When Dy5Ni2Sb [I4/mcm, tetragonal] is calculated with DFT-PBE, the mean atomic volume is 24.2 Å³ per atom. When ordered Sn0.5Ge0.5O2 [Immm, orthorhombic] is calculated with MACE-MPA-0 (machine-learned potential), the mean atomic volume is 11.2 Å³ per atom. When Hf2GeO6 [I4/mmm, tetragonal] (at 8 GPa) is calculated with PET-OMat-S+D3(BJ) (machine-learned potential), the mean atomic volume is 10.0 Å³ per atom. When Na2Te [Fm-3m] (+0.8% uniaxial strain along [111]) is calculated with PW91, the mean atomic volume is 33.0 Å³ per atom. As measured, unstrained Na2Te (Fm-3m) has a volume of 32.42 Å³/atom (diffraction). When ordered Sc0.6Al0.4N [R-3m, rhombohedral] (+1.6% biaxial strain in the (0001) plane) is calculated with DFT-PBE, the mean atomic volume is 10.6 Å³ per atom. We ran DFT-PBEsol on ordered Mg0.6Zn0.4S [Immm, orthorhombic] (-1% uniaxial strain along [010]) and found that its mean atomic volume is 16.7 Å³ per atom. We ran DFT-PBEsol on In2Ga2PAs3 [R3m] and found that its mean atomic volume is 24.7 Å³ per atom. We ran MACE-MPA-0+D3(BJ) (machine-learned potential) on InSbSe2Te [R3m, rhombohedral] (-2% biaxial strain in the (0001) plane) and found that its mean atomic volume is 27.1 Å³ per atom.